DFT results

Experimentally, NaNbO3 (Pbcm) has a band gap of 3.26 eV. Calculations on NaNbO3 [#99] with GW (G0W0 from PBE) yield a computed electronic band gap of 3.03 eV. Calculations on a sheet of Ga2SSeTe with LDA yield a computed electronic band gap of 0.00 eV. Calculations on Cd3SeTe2 [#44] with r²SCAN+rVV10 yield a computed electronic band gap of 0.98 eV. Calculations on KBa4Sb3O [I4/mcm] (+1% uniaxial strain along [001]) with PW91 yield a computed electronic band gap of 1.08 eV. With r2SCAN, we obtain for Mo2N5Ti3 [#71] a computed electronic band gap of 0.00 eV. Calculations on AlBN2 [#115] (under biaxial strain of -3.6% in the (001) plane) with GW (G0W0 from PBEsol) yield a computed electronic band gap of 4.63 eV. Calculations on GeO4Si [#65] with HSE06@PBE yield a computed electronic band gap of 5.05 eV. With PBEsol, we obtain for BrCsGeI2 [#47] (under biaxial strain of -1.6% in the (001) plane) a computed electronic band gap of 1.34 eV. In experiments on Cd4HgTe5 (alloy, F-43m), the band gap is 1.05 eV (300 K, optical transmission). With PBE+D3(BJ), we obtain for Cd4HgTe5 [#82] a computed electronic band gap of 0.46 eV. With TPSS, we obtain for MgIn2Si2 [P4mm] a computed electronic band gap of 0.00 eV. Experimentally, Al0.5Ga1.5O3 (alloy, monoclinic beta, C2/m) has a band gap of 5.15 eV (film, XPS energy loss onset). Calculations on AlGa3O6 [#8] (+2% strain along the [010] axis, no transverse cell relaxation) with PBEsol yield a computed electronic band gap of 2.50 eV. With PBEsol0, we obtain for HgMg3SeTe3 [#160] a computed electronic band gap of 2.17 eV.